Computed values

[LDA] rhombohedral barium hexafluoroiridate(IV) (BaIrF6) in R-3m: energy of formation = -2.67 eV per atom
[LDA] monoclinic TiPtS2Se2 in C2/m: energy of formation = -0.87 eV per atom
[r²SCAN] Hf3N in R-3c: density = 13.16 g/cm³, mean distance to the nearest neighbour = 2.235 Å, lattice constant a = 5.561 Å, lattice constant c = 15.53 Å, mean distance from the Hf site to its 2 nearest neighbours = 2.235 Å
[MVS] monoclinic calcium cadmium zinc oxide CaCdZnO3 in P2_1/m: mean electron mass = 0.27 electron masses
[r²SCAN] hexagonal Cr-Sn compound CrSn2 in P6_222 (remark: not the ground state): density of states within about 0.2 eV of the Fermi level = 0.575 states/eV per atom, spin polarisation near the Fermi level = -1.82 %, largest spin moment on one atom = 4.026 μB
[PET-OMat-S (machine-learned potential)] tetragonal Sr-Y-Pb compound SrYPb4 in I-4m2 (remark: without LO-TO splitting): top optical phonon = 116 cm⁻¹
[PBEsol] monoclinic Lu2C3N6 in C2/m: energy of formation = -0.80 eV per atom
[HISS] hexagonal zirconium selenide Zr2Se in P6_3/mmc: volume = 21.5 Å³ per atom [observed: Zr2Se (Pnnm): volume 19.91 Å³/atom (diffraction)]
[r²SCAN] tetragonal AlBP2 in P-4m2, -0.5% biaxial strain in the (001) plane: lowest optical phonon at the zone centre (negative if imaginary) = 202.8 cm⁻¹, mean lattice thermal conductivity at 300 K = 97.59 W/(m K), lattice thermal conductivity across the c axis at 300 K = 103.6 W/(m K), lattice thermal conductivity along the c axis at 300 K = 85.61 W/(m K), mean lattice thermal conductivity at 300 K with a single isotope of each element = 99.11 W/(m K)
[PBEsol+DMFT] trigonal vanadium aluminum carbide VAlC2 in P3m1: largest lasting moment of a d shell in the paramagnet = 0.078 μB, largest instantaneous moment of a d shell = 1.681 μB, mass enhancement of the quasiparticles = 1.094
[SevenNet-0 (machine-learned potential)] orthorhombic ordered Mn2FeSi0.5Ge2.5 in Immm: energy of formation = -0.17 eV per atom
[HSE06] tetragonal Ti-Fe-Ni compound Ti8Fe3Ni in P422: calculated band gap = 0.00 eV
[r2SCAN+rVV10] trigonal ordered In0.25Ga0.75P0.25Sb0.75 in P3m1: energy of formation = -0.17 eV per atom
[BLYP] tetragonal Ru-Al compound Ru3Al5 in I4mm: density of states within about 0.2 eV of the Fermi level = 0.342 states/eV per atom
[LDA] triclinic ordered Sr3Al2As2.5P1.5 in P1: hole mass (harmonic mean over directions) = 0.296 m_e
[HSE06+D3] triclinic elemental nitrogen (N) in P-1: volume = 21.0 Å³ per atom